DFT results

We ran r²SCAN on Hf9Re2Al3 (P63/mmc) and found that its E_f is -0.24 eV/atom.
When Y8Ge3I8 (No. 10) is calculated with r²SCAN+rVV10, the E_f is -1.36 eV/atom.
We ran HSE06 on rock-salt RbH and found that its E_f is -0.18 eV/atom. In the lab, RbH (Fm-3m) shows a formation enthalpy of -52 kJ/mol, or -0.269 eV/atom (298 K).
We ran r²SCAN on LiMnO2 (C2) and found that its E_f is -2.16 eV/atom. Measurements on LiMnO2 (Pmmn) find a formation enthalpy of -839.4 kJ/mol (powder, 300 K).
We ran r²SCAN on Ba2Ni3 (No. 164) and found that its E_f is -0.02 eV/atom.
When Lu3SeSF5 (No. 186) is calculated with r²SCAN+rVV10, the E_f is -3.65 eV/atom.
We ran r²SCAN on α-Sn (No. 227) and found that its E_f is 0.00 eV/atom. In experiments on it, the formation enthalpy is -0.5 kcal/mol (gray, 298 K).
We ran r²SCAN+U on Cr2Si4O11 (P1) and found that its E_f is -2.87 eV/atom.